Calculated properties

Hf2SnSe4Te2 (C2/m)
functional: rev-vdW-DF2
volume: 28 Å³/atom

ZnS (P3m1)
functional: r²SCAN
volume: 20 Å³/atom
experiment: ZnS (8-layer polytype, P63mc): volume = 19.71 Å³/atom (diffraction)

SrAl2PbO6 (R32)
functional: r²SCAN
volume: 11 Å³/atom

CdZnGe2As4 (I-4), +0.8% uniaxial strain along [001]
functional: CHGNet 0.3.0 (machine-learned potential)
volume: 25 Å³/atom